First-principles data

formula, space group, case, functional, remark, result, experiment
GeO₂, No. 87, -, HSE06, -, net spin moment 0.00 μB per atom, -
Mo₂₅Re₃, No. 38, -, r2SCAN, -, net spin moment 0.00 μB per atom, -
Hf₂S₃, No. 12, "neutral sulfur vacancy (VS), S-rich", r2SCAN, -, E_f 4.08 eV, -
Ba₄Al₆O₁₃, No. 217, -, HSE06, -, cell volume per atom 17.5 Å³/atom, -
K₃La₂V₃O₁₂, No. 230, -, r2SCAN, -, cell volume per atom 16.1 Å³/atom, -
Bi₃SbS₆, No. 6, -, r²SCAN+rVV10, -, ε_static (point-charge screening) 69.9, -
La3BC2N, Cmcm, (001) surface, PBEsol, -, surface energy γ 1.04 J/m^2, -
PrMg₂Ni₉, No. 166, -, r2SCAN, -, incompressibility 143 GPa, -
Lu₄Zr₃O₁₂, No. 2, -, r²SCAN+rVV10, -, cell volume per atom 12.7 Å³/atom, -
KHgF₃, No. 62, -, r2SCAN, -, calculated band gap Eg 1.60 eV, -
LaBe₁₂Si, No. 12, -, r2SCAN, -, modulus of rigidity (G) 115 GPa; Young's modulus 256 GPa, -
monoclinic Cu₂GeS₃, -, -, QSGW with the vertex, -, vertex-corrected QSGW band gap 1.29 eV; minimum direct band gap from QSGW with vertex corrections 1.29 eV, "band gap 1.65 eV (powder, 295 K, quantum-efficiency edge), band gap 1.59 eV (exciton photoluminescence)"
Pb2AcIClF5, C2, (10-1) surface, r²SCAN+rVV10, -, surface energy γ 0.54 J/m^2, -
MgCo₄ZnB₄, No. 13, "(010)-oriented surface, slab: large", RPBE, -, RPBE-calculated carbon adsorption energy ΔE_C* 2.73 eV; RPBE-calculated oxygen adsorption energy ΔE_O* -0.67 eV; DFT-RPBE ΔΔE_ads(C − O) 3.40 eV, -
CsSc12Si2Te12, P21/m, -, r²SCAN+rVV10, -, incompressibility 43 GPa, -
ZnGeP2, I-4, neutral Zn vacancy, r2SCAN, -, change in net magnetic moment per vacancy 0.00 Bohr magnetons, -
Nb₂Mo₃Te₁₀, No. 12, -, r²SCAN+D4, -, net spin moment 0.00 μB per atom, -
K6MgTa2(PO4)6, R-3, -, G0W0@r²SCAN, -, calculated G₀W₀ quasiparticle band gap 7.01 eV, -
WTe₂, No. 12, -, r²SCAN+rVV10, -, heat of formation -0.11 eV per atom, "WTe2 (Pmn21): formation enthalpy -38 kJ/mol (single crystal, 298.15 K, fluorine combustion calorimetry)"
Bi₂Mg₄O₉, No. 165, -, r2SCAN, -, density ρ 6.35 g/cm³; formation energy ΔEcp relative to the most competing phases -8 meV/atom; E_coh 4.50 eV per atom, -
Ta3Ni2Si, Fd-3m, compare: mixture, BEEF-vdW against the same mixture relaxed again, -, ΔE vs. competing-phase mixture (BEEF-vdW) 78 meV/atom, -
Th₂CuAu₃, No. 191, -, PBEsol, -, net spin moment 0.00 μB per atom, -
skutterudite NiP₃, -, compare: mixture, RPBE, -, RPBE equilibrium volume 15.37 Å³/atom; energy of formation E_f at the RPBE level -0.270 eV per atom, "volume 14.92 Å³/atom (diffraction), formation enthalpy -157.8 kJ/mol (298 K, relative to white phosphorus)"
Ru₂TiAl, No. 51, (001)-oriented surface, RPBE, "on (001), C next to Ru, O to Al and Ru", DFT-RPBE CO dissociation barrier starting from the gas-phase molecule 0.61 eV; DFT-RPBE CO dissociation barrier relative to the adsorbed molecule 2.41 eV; transition-state energy ETS for dissociative adsorption of CO with the RPBE functional 0.61 eV; DFT-RPBE energy of side-by-side CO dissociation products -0.26 eV, -
Ca2Y3O2N2H, I4/mmm, -, r²SCAN+rVV10, -, cell volume per atom 14.3 Å³/atom, -
UBC, No. 63, -, PBEsol, -, modulus of rigidity (G) 159 GPa; Young's modulus 386 GPa, -
Mg2ZrO4, C2/m, (100) surface, r2SCAN, -, surface energy γ 0.80 J/m^2, -
Mg₃Al₂O₃N₂, No. 160, -, HSE06+D3, -, cell volume per atom 9.6 Å³/atom, -
Ru₁₄B₉, No. 194, -, r2SCAN, -, heat of formation -0.25 eV per atom, -
CoScCrO₄, No. 74, (101)-oriented surface, r2SCAN, -, surface energy γ 1.75 J/m^2, -
MgAl2SnP4, I-4, -, HSE06, -, calculated direct band gap 2.21 eV; calculated SOC-corrected band gap 2.15 eV, -
Rb₂Ca₈Si₃As₂, No. 166, -, r2SCAN, -, calculated direct band gap 0.96 eV, -